When unstrained AgGaO2 (R-3m) is measured, the optical gap is 2.4 eV (powder, optical onset). Calculations on alpha-AgGaO2 (under uniaxial strain of +2% in the [11-20] direction) with DFT (PBEsol) yield a theoretical E_g of 0.60 eV. Measurements on Ba2BiNbO6 (double perovskite, R-3) find a band gap of 2.8 eV (film, 300 K, UV-vis-NIR absorption). With r2SCAN meta-GGA, we obtain for Ba2BiNbO6 (space group C2/m, no. 12) a theoretical E_g of 2.38 eV. Calculations on Al2Fe (space group Fddd, no. 70) with B3PW91 yield a theoretical E_g of 1.21 eV. Calculations on Ga2S3Te2 (space group C2/m, no. 12) with DD-r2SCANH yield a theoretical E_g of 1.11 eV.